{"compound": "rhombohedral Fe₂Co₄PbSi (iron cobalt lead silicide)", "space_group": "R3̄m", "method": "PET-OMat-S (machine-learned potential)", "volume [Å³ per atom]": 12.7}
{"compound": "Cd4Hg2SeS5", "space_group": "P3m1", "system": "+3% biaxial strain in the (11-20) plane", "method": "PBE", "volume [Å³ per atom]": 28.1}
{"compound": "TiSTe", "system": "2D slab, on the lattice of HfSTe", "method": "r2SCAN", "computed band gap [eV]": 0.32}
{"compound": "monoclinic WTiO₄ (tungsten titanium oxide)", "space_group": "P2₁/c", "system": "+1% uniaxial strain along [100]", "method": "PBEsol", "density of states within about 0.4 eV of the Fermi level [states/eV per atom]": 0.549}
{"compound": "CaCu5-type LaCo₅", "system": "-1.2% biaxial strain in the (11-20) plane", "method": "PBEsol", "density of states within about 0.2 eV of the Fermi level [states/eV per atom]": 1.591, "spin polarisation near the Fermi level [%]": -78.36, "largest spin moment on one atom [μB]": 1.453, "energy relative to the unstrained cell [meV/atom]": 2.326, "mean in-plane stress, positive in tension [GPa]": -2.262, "experiment": "unstrained LaCo5 (P6/mmm): ordered moment 1.76 μB (for Co, 293 K, time-of-flight neutron powder diffraction)"}
{"compound": "tetragonal ordered Sc₀.₅In₀.₅N", "space_group": "P4/mmm", "system": "+3% uniaxial strain along [001], other dimensions held", "method": "r2SCAN", "remark": "without LO-TO splitting", "highest zone-center phonon [cm⁻¹]": 479}
{"compound": "orthorhombic ordered Sn₀.₂₅Ge₀.₅Si₀.₂₅O₂", "space_group": "Pmmm", "method": "MACE-MPA-0 (machine-learned potential)", "remark": "without LO-TO splitting", "highest zone-center phonon [cm⁻¹]": 849}
{"compound": "1T-NiTe2", "space_group": "P-3m1", "system": "+1.5% biaxial strain in the (10-10) plane", "method": "LDA", "lowest optical phonon at the zone centre (negative if imaginary) [cm⁻¹]": 83.05}
{"compound": "trigonal Cd₃SeTe₂", "space_group": "P3m1", "method": "HSE06", "computed band gap [eV]": 1.06}
{"compound": "monoclinic hafnia", "system": "+2% biaxial strain in the (001) plane", "method": "HSE06@PBE", "computed band gap [eV]": 5.77, "experiment": "unstrained HfO2 (monoclinic, P21/c): band gap 5.8 eV"}
{"compound": "YAl3N4", "space_group": "Cmmm", "method": "GW (G₀W₀@PBE)", "computed band gap [eV]": 2.62}
{"compound": "tetragonal intermetallic RuIrCuPt", "space_group": "P4mm", "method": "PBEsol", "lowest optical phonon at the zone centre (negative if imaginary) [cm⁻¹]": 100.1}
{"compound": "rhombohedral ZrMoN₂ (zirconium molybdenum nitride)", "space_group": "R3̄m", "system": "+0.75% biaxial strain in the (0001) plane", "method": "PET-MAD-S 1.6 (machine-learned potential)", "energy relative to the unstrained cell [meV/atom]": 1.306, "mean in-plane stress, positive in tension [GPa]": 2.577}
{"compound": "tetragonal SnCdS₂ (tin cadmium sulfide)", "space_group": "P4/mmm", "method": "WC", "remark": "doubtful", "mean Fermi velocity [10⁵ m/s]": 6.609}
{"compound": "Sb₂S₃ (antimony sulfide)", "system": "2D slab", "method": "HSE06", "computed band gap [eV]": 1.20}
{"compound": "rhombohedral ordered In₀.₂Al₀.₈P₀.₆As₀.₄", "space_group": "R3m", "system": "+2.4% biaxial strain in the (0001) plane", "method": "PET-OMat-S (machine-learned potential)", "energy relative to the unstrained cell [meV/atom]": 12.42, "mean in-plane stress, positive in tension [GPa]": 3.491}
{"compound": "trigonal TiPtS₂Se₂", "space_group": "P3̄m1", "method": "rev-vdW-DF2", "density of states within about 0.2 eV of the Fermi level [states/eV per atom]": 0.188}
{"compound": "trigonal PbZnSe₂ (lead zinc selenide)", "space_group": "P3m1", "method": "rev-vdW-DF2", "remark": "doubtful", "electron effective mass [electron masses]": 0.41}
{"compound": "Ga2PAs", "space_group": "P3m1", "system": "+3% biaxial strain in the (0001) plane, other dimensions held", "method": "WC+SOC", "computed smallest direct gap [eV]": 0.373, "experiment": "GaP0.5As0.5 (alloy, F-43m): smallest direct gap 2.04 eV (polycrystal, 1e+17 carriers per cm³, 300 K, electroreflectance)"}
{"compound": "hexagonal ordered MoS₁.₅Te₀.₅", "space_group": "P6̄m2", "system": "P3m1 order with 12% unlike pairs", "method": "WC", "remark": "doubtful: it includes the strain energy of another functional's geometry", "energy relative to the P3m1 order with 14% unlike pairs [meV/atom]": 8.185}
{"compound": "Ga2AlN3", "space_group": "P63mc", "method": "r2SCAN", "computed band gap [eV]": 2.97, "experiment": "Ga2AlN3 (alloy, P63mc): band gap 4.09 eV (film, photoluminescence peak)"}
{"compound": "Cd2SSe", "space_group": "P3m1", "system": "+0.5% uniaxial strain along [11-20]", "method": "PBEsol", "hole mass (harmonic mean over directions) [m_e]": 0.231, "energy relative to the unstrained cell [meV/atom]": 0.074, "uniaxial stress, positive in tension [GPa]": 0.230}
{"compound": "rock-salt NaCl", "space_group": "Fm-3m", "method": "PBEsol", "volume [Å³ per atom]": 21.9, "experiment": "volume 22.43 Å³/atom (298 K, diffraction)"}
{"compound": "orthorhombic Ca₂RuO₄ (dicalcium ruthenate)", "space_group": "Cmce", "method": "LDA", "magnetic moment [μB per atom]": 0.14}
{"compound": "trigonal ordered NaGaSe₁.₅Te₀.₅", "space_group": "P3m1", "method": "LDA", "density of states within about 0.2 eV of the Fermi level [states/eV per atom]": 0.201}
{"compound": "tetragonal CuMnAs", "system": "+3% biaxial strain in the (001) plane", "method": "LDA", "remark": "doubtful", "density of states within about 0.2 eV of the Fermi level [states/eV per atom]": 0.314}
{"compound": "cubic STO", "space_group": "Pm3̄m", "method": "PBE", "volume [Å³ per atom]": 12.2, "experiment": "volume 11.85 Å³/atom (diffraction)"}
{"compound": "rhombohedral ordered HgSe₀.₅Te₀.₅", "space_group": "R3̄m", "system": "at 1.5 GPa", "method": "PBEsol", "density of states within about 0.2 eV of the Fermi level [states/eV per atom]": 0.578, "mean Fermi velocity [10⁵ m/s]": 6.628}
{"compound": "SnF2", "space_group": "P41212", "method": "LDA", "remark": "without LO-TO splitting", "highest zone-center phonon [cm⁻¹]": 401}
{"compound": "FeCoNi", "space_group": "Imm2", "method": "PBE", "magnetic moment [μB per atom]": 1.59, "experiment": "Fe0.333Co0.333Ni0.333 (alloy, Fm-3m): saturation moment per atom 1.702 μB (5 K, SQUID magnetometry)"}
{"compound": "monoclinic ordered Ta₀.₅Nb₀.₅AsO₅", "space_group": "Pm", "method": "PBE", "density [g/cm³]": 4.955, "mean distance to the nearest neighbour [Å]": 1.768, "lattice constant a [Å]": 4.434, "lattice constant b [Å]": 3.822, "lattice constant c [Å]": 11.54, "β of the conventional cell [°]": 91.25}
{"compound": "cubic K₂AgInCl₆ (potassium silver indium chloride)", "space_group": "Fm3̄m", "method": "PBE", "formation energy [eV per atom]": -1.36}